Crystal  Space group  measured  Theory  Remark  Calculated electronic band gap [eV]
Mn2V2O7  Fdd2  Mn2V2O7 (beta, monoclinic thortveitite-like, C2/m): band gap 1.75 eV (powder, UV-vis diffuse reflectance)  r2SCAN+U  -  1.39
Zr7O10(NO)F9  P3c1, no. 158  -  HSE  -  1.39
Al5BiP4 (aluminum bismuth phosphide)  Pm, no. 6  -  r2SCAN+rVV10  -  0.00
KGd2Cl4 (potassium gadolinium chloride)  C2/m, no. 12  -  HSE  -  1.23
CuC (copper carbide)  Cmce, no. 64  -  r2SCAN+rVV10  -  0.00
MgSi2P2S2  Fdd2, no. 43  -  HSE  -  2.54
tellurium disulfide  Ama2, no. 40  -  r2SCAN+rVV10  -  1.69
Y2IrO5 (yttrium iridium oxide)  P-1, no. 2  -  r²SCAN  -  0.26
ZnGe4(NH3)2S9  I2_12_12_1, no. 24  -  HSE  -  3.71
ScTiCoPd4Pt  P4/mmm, no. 123  -  r²SCAN  -  0.00
HfMoRu  P2/m  -  r²SCAN  -  0.00
Bi3NbO5 (bismuth niobium oxide)  Pca2_1, no. 29  -  r2SCAN+rVV10  without spin-orbit coupling  0.00